DFT results

1. V$_5$Se$_4$ (I4/m), uniaxial ε_[100] = +4.5%, ε$_⊥$ = 0: DFT (r2SCAN) mean nearest-neighbour distance 2.533 angstrom, shortest Se–neighbor distance in the first coordination shell 2.508 angstrom, maximum first-shell bond length around selenium 2.686 angstrom
2. AgRh2CoAl4 (R-3m): MACE-MPA-0 (machine-learned potential) (remark: without LO-TO splitting) highest phonon wavenumber at q = 0 (without LO–TO splitting) 320 1/cm
3. tetragonal MoB, +3% [001] uniaxial strain: DFT (r2SCAN) mean ε$_{trans}$ -0.701 %
4. UCu$_2$Si$_2$ (P4/nmm): DFT-PBEsol electronic DOS in a window of about ±0.2 eV centered on the Fermi energy 1.543 states/eV per atom, spin polarization ratio near the Fermi energy 79.16 %, largest on-site spin moment 1.884 μB; vs experimental value: UCu2Si2 (I4/mmm): ordered moment 2 μB (for U, neutron powder diffraction)
5. Sc3TiPd4 (I4/mmm): PET-MAD-S 1.6 (machine-learned potential) lowest zone-center optical phonon frequency (negative if imaginary) 47.45 1/cm
6. Mg$_3$Sn$_4$GeO$_8$ (Pm), P = 1.5 GPa: rev-vdW-DF2 average volume per atom 15.6 Å³ per atom
7. Sr$_2$LiZn$_2$Sb$_3$ (P6$_3$/mmc), P = 0.5 GPa: vdW-DF2 average volume per atom 30.1 Å³ per atom
8. La$_3$PtPd$_8$ (R-3m): DFT (r2SCAN) ρ 10.54 g cm⁻³, mean nearest-neighbour distance 2.808 angstrom, cell length a 5.416 angstrom, cell length c 27.23 angstrom, average first-shell bond length around the La site 3.348 angstrom